At the PW91 level, the (010) surface of monoclinic Ni2GeSi [P21/m] (5.1 Å film) shows a work function φ of 4.33 eV.
At the PBEsol level, the (10-10) surface of trigonal B6N3As2P [P31m] (4.5 Å film) shows a work function φ of 5.33 eV.
At the PBEsol level, rhombohedral LiCaMg3B3N6 [R-3m] shows a calculated band gap Eg of 2.20 eV.
At the PBE0 level, Cd substituting for In in InGaS2 [P-6m2] (1 in 8) shows a calculated largest energy gap near the Fermi level of 1.508 eV and a calculated energy gap between occupied and unoccupied states of 0.000 eV.
According to PBE+D3(BJ), a 2D slab of 4H-tin disulfide [P63mc] (2 layers) has a me* of 0.38 m0.
At the MACE-MPA-0 (machine-learned potential) level, a neutral O monovacancy (V(O)) (site 3 of 4) in monoclinic HfZrO4 (HZO) [Pc] (24-atom cell, from the pure elements) shows a defect formation enthalpy ΔHf of 6.22 eV.
According to PBE, the (0001) surface of trigonal Ni2In3 intermetallic [P-3m1] (21.5 Å film) has a D(E) averaged from about 0.2 eV below to about 0.2 eV above EF of 0.371 states/eV per atom.
According to PBEsol, the (100) surface of tetragonal sodium copper selenide NaCuSe [P4/nmm] (4.0 Å film) has an EA of 2.69 eV.
At the r2SCAN level, C substituting for O in NaNO2 [Imm2] (1 in 16) shows an a-axis lattice constant of 3.487 Å, a b of 5.419 Å, a cell length c of 5.521 Å, a mean shortest interatomic distance from the doping site of 1.179 Å and a relative change in mean atomic volume of 1.812 %.
At the PBEsol level, the (11-20) surface of hexagonal close-packed lutetium (10.5 Å film) shows a D(E) averaged from about 0.2 eV below to about 0.2 eV above EF of 1.854 states/eV per atom.
According to PBE, the (001) surface of tetragonal barium hafnium oxide Ba2HfO4 [I4/mmm] (6.8 Å film) has an EA of 1.08 eV.
At the SevenNet-0 (machine-learned potential) level, orthorhombic InGaPAs [I212121] shows an atomic volume of 24.8 Å^3/atom.
According to PBE, monoclinic titanium zirconium oxide TiZrO4 [P21/c] has a density of 4.768 g/cm³, an average nearest-neighbor distance of 1.984 Å, an a-axis lattice constant of 5.663 Å, a b of 4.788 Å, a cell length c of 5.677 Å and an angle β between the conventional lattice vectors a and c of 113.2 deg. As measured, TiZrO4 (orthorhombic, Pbcn) has a density of 5.06 g/cm³.
At the PBE level, the (001) surface of tetragonal tantalum niobium carbide TaNb2C3 [I4/mmm] (20.2 Å film) shows an E_surf of 1.45 J/m2.
At the PBEsol level, ε-Cu3Sn [Pmmn] shows an atomic volume of 13.9 Å^3/atom. As measured, Cu3Sn (Pmmn) has a volume of 14.05 Å³/atom (diffraction).
According to LDA, Ti3Ni3Cd2Si [Amm2] has a D(E) averaged from about 0.4 eV below to about 0.4 eV above EF of 0.779 states/eV per atom.
According to HSE06@PBE, the (11-20) surface of wurtzite CdS [P63mc] (4.1 Å film) has a calculated min. direct gap of 3.278 eV. In the lab, bulk CdS (P63mc) shows a band gap of 2.58 eV (at 1.3 K).
At the HSE06@PBE level, a 2D slab of orthorhombic WSeTe [Pnma] (1 layer) shows a calculated band gap Eg of 1.82 eV.
According to PBE, a neutral Se-on-Te antisite in Zn2SeTe [P-4m2] (32-atom cell) has a calculated largest energy gap near the Fermi level of 1.009 eV and a calculated energy gap between occupied and unoccupied states of 1.009 eV. Experimentally, undoped ZnSe0.5Te0.5 (alloy, F-43m) has a band gap of 2.12 eV.
According to PBEsol, orthorhombic Cs2SnBr2I4 [Imm2] (remark: doubtful: the gap is so narrow that the bands may be inverted) has a hole conductivity effective mass (directional harmonic mean) of 0.647 m0.
According to MACE-MPA-0 (machine-learned potential), the (11-20) surface of hexagonal hafnium vanadium nitride HfVN2 [P-6m2] (5.9 Å film) has an E_surf of 1.82 J/m2.
According to r2SCAN, the (0001) surface of alpha-quartz silica (9.1 Å film) has an E_surf of 2.57 J/m2. When SiO2 (quartz, P3121) is measured, the mean surface energy is 0.78 J/m² (powder).
According to PBE+D3(BJ), monoclinic molybdenum rhenium sulfide MoReS4 [Pm] has a ΔHf of -0.71 eV/atom.
At the PBEsol level, N replacing O (N(O)) in CaCl2-type germanium dioxide (under -1% of biaxial strain in the (100) plane, 1 in 16) shows a substitutional energy of 4.36 eV.